Simulation summary

At the HISS+SOC level, the (100) face of RuRh₂Pt [No. 139] (5.7 Å thick layer) shows a calculated bandgap energy of 0.00 eV.

According to HSE06, FeIr2Ni8 [C2/m] has a calculated bandgap energy of 0.00 eV.

At the HISS level, GdAuSn [No. 186] shows a calculated bandgap energy of 0.00 eV.

At the SCAN0 level, KLi2Au3P2 [R-3m] (remark: doubtful) shows a calculated bandgap energy of 1.03 eV.

According to HSE06, the (100) face of ZnTe [No. 136] (7.4 Å thick layer) has a calculated bandgap energy of 1.73 eV. Experiment gives bulk ZnTe (F-43m) a band gap of 2.26 eV.

At the HSE06 level, the (100) face of BaCuBSe₃ [No. 12] (5.1 Å thick layer) shows a calculated bandgap energy of 1.88 eV.

According to HSE06, the (010) face of NbV₂W₃Mo₆ [No. 65] (4.7 Å thick layer) has a calculated bandgap energy of 0.00 eV.

According to GW (G₀W₀@HSE06), Ga₂Al₂Te₃Se₃ [No. 1] has a calculated bandgap energy of 1.73 eV.

At the r2SCAN level, the (100) face of SrAuZn₂Sn [No. 107] (4.4 Å thick layer) shows a calculated bandgap energy of 0.00 eV.

According to HSE06, Li2CuAgO4 [Pmm2] has a calculated bandgap energy of 0.00 eV.

According to HSE06, the (110) face of SrNi₄P₂ [No. 65] (14.9 Å thick layer) has a calculated bandgap energy of 0.00 eV.

At the HSE06 level, SrB₂C₂ [No. 140] shows a calculated bandgap energy of 0.86 eV.

According to HSE06, InAl₃P₂Sb₂ [No. 5] has a calculated bandgap energy of 1.77 eV.

At the r2SCAN level, the (001) surface of Pt2Cu [Cmcm] (7.7 Å film) shows a calculated bandgap energy of 0.00 eV.

At the HSE12 level, the (100) surface of PbTe3 [P4/nmm] (8.9 Å film) shows a calculated bandgap energy of 0.00 eV.

According to PBEsol, the (010) surface of Ca2Pt2GaSn3 [Cm] (8.7 Å film) has a calculated bandgap energy of 0.00 eV.